Simulation summary

rhombohedral B1 In1 Sb2 (R3m, no. 160) was studied in MS-PBEl, where its atomic volume equals 25 Å³/atom.

Within SevenNet-0 (machine-learned potential), orthorhombic Ba3 O7 Ti2 (Fmm2, no. 42) (-0.75% uniaxial strain along [010]) is found to have an atomic volume of 15 Å³/atom.

Within EAM (force field), Ag3Pt5 (Amm2) is found to have an atomic volume of 15 Å³/atom.

Within PET-OMat-S (machine-learned potential), monoclinic Al2 Cs2 P2 S1 (C2/m, no. 12) (+2% biaxial strain in the (001) plane, other dimensions held) (remark: without LO-TO splitting) is found to have a highest Γ-point phonon frequency of 405 cm-1.

chalcopyrite ZnSnAs2 (-0.8% uniaxial strain along [001]) was studied in M08-SO, where its theoretical energy band gap equals 1.9 eV. Measurements on unstrained ZnSnAs2 (I-42d) find a band gap of 0.7 eV.

Within r²SCAN+rVV10+SOC, rhombohedral Pb1 S4 Sc2 (R-3m, no. 166) is found to have a ΔE_f of -1.7 eV/atom.

chalcopyrite MgGeAs2 (at 4.5 GPa) was studied in DFT-PBEsol, where its atomic volume equals 23 Å³/atom.

tetragonal Ca1 N2 Sn1 (I-42d, no. 122) was studied in DFT-PBEsol (remark: doubtful), where its relative permittivity ε_r (electronic contribution, averaged over directions) equals 6.426 and its polarization-averaged long-wavelength refractive index equals 2.535.

Within GW (G₀W₀@PBEsol), rhombohedral La2 O6 Pb1 Sn1 (R-3, no. 148) is found to have a theoretical energy band gap of 3.5 eV.

Within mBJ, SrMgAlNbO6 (F-43m) is found to have a theoretical energy band gap of 4.0 eV.

Within DFT (LDA), tetragonal Mo1 Ni4 (I4/m, no. 87) (-3% biaxial strain in the (001) plane) is found to have a theoretical energy band gap of 0.0 eV. In the lab, unstrained Mo1 Ni4 (I4/m) shows a band gap of 0 eV (metallic, no gap).

Within DFT-HSE06, cubic K1 La1 O6 Si2 (Fm-3m, no. 225) is found to have a theoretical energy band gap of 4.8 eV.

Within OFR2, orthorhombic As5 Ga1 Sc4 (Imm2, no. 44) is found to have a m_e* of 1.57 m_e.

Within DFT-PBEsol, tetragonal Mo1 Rh1 Zr2 (P4/mmm, no. 123) (on the lattice of Zr2MoAg) is found to have a room-temperature resistivity of 33 μΩ·cm.

Within DFT-r2SCAN, rhombohedral La2 O6 Sr1 Zr1 (R3, no. 146) (remark: without LO-TO splitting) is found to have a highest Γ-point phonon frequency of 622 cm-1.

cubic Pt1 Ru1 Sc1 Zr1 (F-43m, no. 216) (+2% biaxial strain in the (001) plane, other dimensions held) was studied in LDA (VWN), where its mean density of states in a window of roughly ±0.2 eV centred on E_F equals 0.750 states/eV per atom and its mean Fermi speed equals 4.407 10⁵ m/s.